{"formula": "Bi2InSb3Se9", "case": "sheet", "xc": "r2SCAN+rVV10", "calculated smallest direct gap [eV]": 1.119}
{"formula": "rhombohedral Sr₂NCl", "sg": "R-3m", "case": "-2% biaxial strain in the (0001) plane", "xc": "CHGNet 0.3.0+D3(BJ) (machine-learned potential)", "energy relative to the unstrained cell [meV/atom]": 4.588, "mean in-plane stress, positive in tension [GPa]": -1.675}
{"formula": "trigonal K₂Bi₂Mn₂O₇", "sg": "P-3m1", "xc": "PBE+U", "net magnetic moment [μB per atom]": 0.6}
{"formula": "monoclinic SnPbGe₂Si₁₆", "sg": "Pm", "case": "+3% biaxial strain in the (001) plane", "xc": "DFT (PBE)", "energy relative to the unstrained cell [meV/atom]": 19.89, "mean in-plane stress, positive in tension [GPa]": 4.494}
{"formula": "PbSnP2", "sg": "P3m1", "xc": "GW (G0W0@PBE)", "calculated smallest direct gap [eV]": 1.328}
{"formula": "Mg2LiGe", "sg": "F-43m", "xc": "PET-OMAD-S (machine-learned potential)", "volume [Å³ per atom]": 18}
{"formula": "fcc Pd", "experimental value": "volume = 14.75 Å³/atom (diffraction)", "xc": "GFN1-xTB (tight binding)", "volume [Å³ per atom]": 16}
{"formula": "hexagonal Ti₃SeS₂", "sg": "P-6m2", "case": "-1% uniaxial strain along [0001]", "xc": "DFT (PBE)", "calculated band gap [eV]": 0.0}
{"formula": "orthorhombic ordered Sc₀.₅Al₀.₅N", "sg": "Imma", "xc": "SevenNet-0 (machine-learned potential)", "formation energy [eV per atom]": -1.5}
{"formula": "LaAl2Ge2", "sg": "P-3m1", "case": "-1.5% biaxial strain in the (0001) plane", "xc": "PET-MAD-S 1.6 (machine-learned potential)", "energy relative to the unstrained cell [meV/atom]": 3.607, "mean in-plane stress, positive in tension [GPa]": -1.793}
{"formula": "alabandite (MnS)", "experimental value": "highest zone-centre phonon = 185 cm⁻¹ (rock salt, infrared reflectance)", "xc": "DFT (r2SCAN)", "remark": "not the ground state; without LO-TO splitting", "highest zone-center phonon frequency [cm⁻¹]": 173}
{"formula": "cubic CsI", "sg": "Fm-3m", "case": "+3% biaxial strain in the (001) plane", "experimental value": "unstrained CsI (Pm-3m): band gap = 6.2 eV", "xc": "LAK", "calculated smallest direct gap [eV]": 4.031}
{"formula": "AuBr", "case": "2D form, +6% uniaxial strain in its plane, at right angles to a shortest lattice vector, other dimensions held", "xc": "TPSS", "energy relative to the unstrained cell [meV/atom]": 4.767, "uniaxial stress, positive in tension [N/m]": 0.539}
{"formula": "HgZn3Se2Te2", "sg": "P3m1", "case": "+1.5% biaxial strain in the (0001) plane", "xc": "DFT (PBE)", "energy relative to the unstrained cell [meV/atom]": 2.634, "mean in-plane stress, positive in tension [GPa]": 1.198}
{"formula": "orthorhombic VSi", "sg": "Amm2", "case": "+0.5% uniaxial strain along [001]", "xc": "DFT (PBE)", "calculated band gap [eV]": 0.0}
{"formula": "lithium niobite (LiNbO₂)", "case": "-2% biaxial strain in the (11-20) plane", "experimental value": "unstrained LiNbO2 (P63/mmc): volume = 9.66 Å³/atom (diffraction)", "xc": "PET-MAD-S 1.6 (machine-learned potential)", "volume [Å³ per atom]": 9}
{"formula": "trigonal GeBi₄Te₇", "sg": "P-3m1", "experimental value": "band gap = 0.21 eV (electrical resistivity)", "xc": "hybrid DFT (HSE06)", "calculated smallest direct gap [eV]": 0.738}
{"formula": "rhombohedral ZrVC₂", "sg": "R-3m", "xc": "DFT (PBE)", "volume [Å³ per atom]": 11}
{"formula": "rutile-type RuO₂", "case": "-3.6% biaxial strain in the (001) plane", "xc": "GFN1-xTB (tight binding)", "energy relative to the unstrained cell [meV/atom]": 27.17, "mean in-plane stress, positive in tension [GPa]": -12.76}
{"formula": "ferroelectric LiTaO₃", "case": "+2.25% biaxial strain in the (0001) plane, other dimensions held", "xc": "PET-MAD-S 1.6+D3(BJ) (machine-learned potential)", "remark": "without LO-TO splitting", "highest zone-center phonon frequency [cm⁻¹]": 900}
{"formula": "MgCd2ZnS4", "sg": "P3m1", "xc": "revPBE", "volume [Å³ per atom]": 25}
{"formula": "hexagonal InNbS₄", "sg": "P-6m2", "case": "+2% uniaxial strain along [11-20]", "xc": "PBE+D3(BJ)", "volume [Å³ per atom]": 20}
{"formula": "GeSn3O8", "sg": "Cmmm", "xc": "MACE-MPA-0 (machine-learned potential)", "formation energy [eV per atom]": -1.8}
{"formula": "trigonal InNbCSn", "sg": "P3m1", "case": "at 0.5 GPa", "xc": "DFT (PBE)", "volume [Å³ per atom]": 21}